When In2AlP2Sb in Imm2 (-3% biaxial strain in the (001) plane) is calculated with PBEsol, the volume is 25.6 Å³ per atom.
We ran PBE+D3(BJ) on monoclinic Mo2Te8TiV in Pm, no. 6 (biaxial ε∥ = -2.4%, (001) plane) and found that its lattice constant a is 6.279 Å, its lattice constant b is 3.358 Å, its lattice constant c is 13.29 Å, its density is 7.789 g/cm³, its mean distance to the nearest neighbour is 2.706 Å and its shortest distance from Te to its first shell of neighbours is 2.652 Å.
We ran PBEsol on ZnSiO3 in Imm2 (+2.4% uniaxial strain along [100]) and found that its volume is 8.9 Å³ per atom. In experiments on unstrained ZnSiO3 (C2/c), the volume is 11.05 Å³/atom (diffraction).
We ran PBEsol on WTiO4 in Cmmm (+1% uniaxial strain along [001]) and found that its density of states within about 0.2 eV of the Fermi level is 0.601 states/eV per atom, its energy relative to the unstrained cell is 0.912 meV/atom and its uniaxial stress, positive in tension is 2.879 GPa.